Na2Mg2Si2O7 [P-31m] / PBEsol / atomic volume: 10.8 Å^3/atom
argon (Ar) [Pm$\bar{3}$n], under 3 GPa / r2SCAN+D3(BJ) / atomic volume: 28.0 Å^3/atom
HfSiO4 [I41/amd], +1% biaxial strain in the (110) plane / r2SCAN / atomic volume: 10.9 Å^3/atom [measured: unstrained HfSiO4 (I41/amd): volume = 10.73 Å³/atom (diffraction)]
ZrSn$_{2}$S$_{5}$Se [P3m1] / HSE06+D3(BJ) / atomic volume: 21.9 Å^3/atom
NbRh2Hg [I4/mmm], -2% biaxial strain in the (001) plane / SevenNet-l3i5 (machine-learned potential) / atomic volume: 16.4 Å^3/atom
Ag3ScIn2Te6 [C2] / r2SCAN-L / atomic volume: 34.3 Å^3/atom
InAlP2 [P-4m2] / GFN1-xTB (tight binding) / atomic volume: 23.8 Å^3/atom
PtSn$_{2}$ [Pnnm] / r2SCAN+D3(BJ)+SOC / atomic volume: 22.8 Å^3/atom [measured: PtSn2 (Fm-3m): volume = 22.19 Å³/atom (diffraction)]
RbTlAu$_{2}$I$_{4}$ [I222] / r2SCAN / atomic volume: 40.8 Å^3/atom
ordered CdS$_{0.75}$Se$_{0.125}$Te$_{0.125}$ [R3m], uniaxial strain ε = +2% along [0001] / r2SCAN / atomic volume: 27.1 Å^3/atom
gallium mononitride (GaN) [R3m], under 5 GPa / PBEsol / atomic volume: 11.1 Å^3/atom [measured: GaN (P63mc) at ambient pressure: volume = 11.52 Å³/atom (diffraction)]
KVBr4Cl2 [I-4m2] / r2SCAN / atomic volume: 31.3 Å^3/atom
ordered Ga$_{0.25}$Al$_{0.75}$P$_{0.5}$Sb$_{0.5}$ [P$\bar{4}$m2] / r2SCAN / atomic volume: 24.5 Å^3/atom
CaNi2Sn2O7 [I4/mmm] / optPBE-vdW (remark: not the ground state) / atomic volume: 12.2 Å^3/atom
MgZn$_{2}$O$_{3}$ [I$\bar{4}$m2], under 6 GPa / TM / atomic volume: 11.5 Å^3/atom
Cd2SeTe [P3m1] / HSE06 / atomic volume: 32.1 Å^3/atom